Calculated properties

antimony selenoiodide (SbSeI) (space group Pnma) by revPBE (remark: it relaxed far from the starting structure; the highest polar mode's) => TO(Γ) frequency 228 cm-1
chalcopyrite magnesium silicon phosphide by B3LYP => calculated smallest valence-to-conduction band separation at the same k-point 2.75 eV; vs experiment: band gap 2.03 eV (chalcopyrite, 298 K, pseudodirect, E perpendicular to c, photoconductivity)
Bi7O5F11 (space group C2) by r2SCAN+D4 => ΔH_f -2.2 eV atom⁻¹
bismuth copper oxyselenide (BiCuOSe) (space group P4/nmm) by HSE06+D3 => length of lattice vector a 3.866 Å, lattice constant c 8.772 Å; vs experiment: a = 3.921, c = 8.913 Å (ZrCuSiAs-type tetragonal, powder, XRD refinement)
inverse Heusler Fe2CoSi by vdW-DF-cx => ΔH_f -0.4 eV atom⁻¹
Cu2ZnSnS4 (space group I-4) by r2SCAN+D4 => length of lattice vector a 5.391 Å, lattice constant c 10.779 Å; vs experiment: a = 5.434 Å (tetragonal)
NaSmP2S6 (space group P21/c) by LAK => ΔH_f -1.1 eV atom⁻¹
sodium ferrite (NaFeO2) (space group Pna21) by BEEF-vdW => Fe spin magnetic moment m_s 3.35 μ_B; vs experiment: ordered moment 4.2 μB (β, for Fe, 290 K)
ferroelectric lithium tantalate (space group R3c) by PBEsol => cell volume per atom 10 Å^3/atom; vs experiment: volume 10.57 Å³/atom (293 K, diffraction)
O'3-sodium nickel oxide by revPBE+D3 => cell volume per atom 10 Å^3/atom; vs experiment: volume 9.98 Å³/atom (diffraction)
bismuth silicon oxide (Bi12SiO20) (space group I23) by HSE06 => length of lattice vector a 10.161 Å; vs experiment: a = 10.1 Å (cubic, single crystal)
Ta2AlC MAX phase (space group P63/mmc) by optB86b-vdW => second-order elastic constant C33 334 GPa, second-order elastic constant C44 156 GPa, second-order elastic constant C66 113 GPa
monoclinic CuF2 (space group P21/c) by r2SCAN-L => Cu spin magnetic moment m_s 0.69 μ_B; vs experiment: ordered moment 0.75 μB (monoclinic distorted rutile, for Cu, neutron powder diffraction)
YInO3 (space group P63cm) by revPBE => cell volume per atom 15 Å^3/atom; vs experiment: volume 13.86 Å³/atom (diffraction)
cooperite (platinum(II) sulfide) by HSE06, corrected for spin-orbit coupling => calculated energy band gap 1.5 eV; vs experiment: optical gap 0.8 eV (tetragonal, B17, polycrystal)
6H-Ba3ZnSb2O9 by B3LYP => cell volume per atom 15 Å^3/atom; vs experiment: volume 14.29 Å³/atom (diffraction)